Simulation summary

In experiments on SrMg2 (P63/mmc), the volume is 31.40 Å³/atom (diffraction). When C14 SrMg<sub>2</sub> is calculated with GGA-PBE, the average volume per atom is 31.3 Å³ per atom.